{"formula": "rhombohedral Cd₃HgTe₄", "sg": "R3m", "case": "1 GPa", "xc": "DFT-PBEsol", "volume [Å³ per atom]": 33.5}
{"formula": "rhombohedral LaZnPO", "sg": "R3̄m", "case": "under uniaxial strain of -4.5% in the [112̄0] direction", "xc": "DFT-r2SCAN", "volume [Å³ per atom]": 18.1}
{"formula": "Bi2S3", "sg": "P21/m", "xc": "PET-OMat-S (machine-learned potential)", "volume [Å³ per atom]": 29.9, "observed": "Bi2S3 (Pnma): volume 25.35 Å³/atom (diffraction)"}
{"formula": "orthorhombic LaAuOS", "sg": "Cmme", "xc": "vdW-DF2", "volume [Å³ per atom]": 21.3}
{"formula": "cubic Co₈N", "sg": "Fm3̄m", "xc": "MACE-MPA-0 (machine-learned potential)", "volume [Å³ per atom]": 10.3}
{"formula": "cubic LiMoOsAl", "sg": "F4̄3m", "case": "under biaxial strain of -1.2% in the (001) plane", "xc": "DFT-HSE06", "volume [Å³ per atom]": 13.4}
{"formula": "tetragonal V₂IrCu", "sg": "P4/mmm", "xc": "DFT-HSE06", "volume [Å³ per atom]": 13.2}
{"formula": "tetragonal Ba₄HfGe₃O₁₂", "sg": "P4/mmm", "xc": "DFT-r2SCAN", "volume [Å³ per atom]": 12.6}
{"formula": "trigonal Cs₂La₂SSe₃", "sg": "P3m1", "xc": "DFT-r2SCAN", "volume [Å³ per atom]": 35.5}
{"formula": "tetragonal CaCo₂BP", "sg": "I4mm", "xc": "DFT (LDA)", "volume [Å³ per atom]": 12.5}
{"formula": "monoclinic Ag₃In₂GaO₆", "sg": "C2/m", "xc": "DFT (LDA)", "volume [Å³ per atom]": 13.2}
{"formula": "tetragonal AlNbO₄ (aluminum niobate)", "sg": "I4̄m2", "xc": "optB86b-vdW", "volume [Å³ per atom]": 11.7}
{"formula": "tetragonal Cu₃Ga₃SiSe₈", "sg": "P4̄", "xc": "optPBE-vdW", "volume [Å³ per atom]": 23.6}
{"formula": "tetragonal YNbGe", "sg": "P4/nmm", "xc": "DFT-PBEsol", "volume [Å³ per atom]": 20.6}
{"formula": "Zn9Al2Ga", "sg": "P-1", "xc": "DFT-r2SCAN", "volume [Å³ per atom]": 15.0}
{"formula": "orthorhombic ScAl₃AsS₃", "sg": "Immm", "xc": "DFT (LDA)", "volume [Å³ per atom]": 17.2}
{"formula": "Lu4TeS5", "sg": "Pm", "xc": "PET-MAD-S 1.6 (machine-learned potential)", "volume [Å³ per atom]": 25.2}
{"formula": "LiHfPtGa", "sg": "F-43m", "xc": "LAK", "volume [Å³ per atom]": 15.7}
{"formula": "rhombohedral AuCuF₆", "sg": "R3̄", "xc": "DFT-PBEsol", "volume [Å³ per atom]": 14.1}
{"formula": "orthorhombic Hf₂N₂Se", "sg": "Immm", "xc": "PET-OMat-S (machine-learned potential)", "volume [Å³ per atom]": 17.7}
{"formula": "rock-salt ScN", "sg": "Fm-3m", "case": "+4.5% uniaxial strain along [111]", "xc": "DFT-HSE06", "volume [Å³ per atom]": 11.7, "observed": "unstrained ScN (Fm-3m): volume 10.94 Å³/atom (diffraction)"}
{"formula": "orthorhombic PbSn₂Te₃", "sg": "Immm", "xc": "DFT-r2SCAN", "volume [Å³ per atom]": 33.2}
{"formula": "monoclinic Mg₂Hg₄TeSSe₄", "sg": "C2/m", "xc": "HISS", "volume [Å³ per atom]": 23.0}
{"formula": "tetragonal Cs₂SeCl₄Br₂", "sg": "I4/mmm", "xc": "PET-OMat-S (machine-learned potential)", "volume [Å³ per atom]": 35.5}